Formula, Space group, Case, Method, Remark, Highest Γ-point phonon frequency [cm⁻¹], experiment
Sr2SbI, R-3m, -, PET-OMAD-S (machine-learned potential), without LO-TO splitting, 131, -
Cu₂HgBrCl₂I, P1, (001) in-plane biaxial strain of +1.6%, GFN1-xTB (tight binding), without LO-TO splitting, 241, -
orthorhombic SiS2, Ibam, -1.5% uniaxial strain along [100], DFT (LDA), doubtful: it relaxed to a cell whose proportions differ from the given one's by over 8%; without LO-TO splitting, 622, "unstrained SiS2 (bulk chain structure of edge-sharing tetrahedra, Ibam): highest zone-centre phonon 630 cm⁻¹ (Raman)"
titanium monoselenide, P6̄m2, -, DFT-PBEsol, without LO-TO splitting, 293, -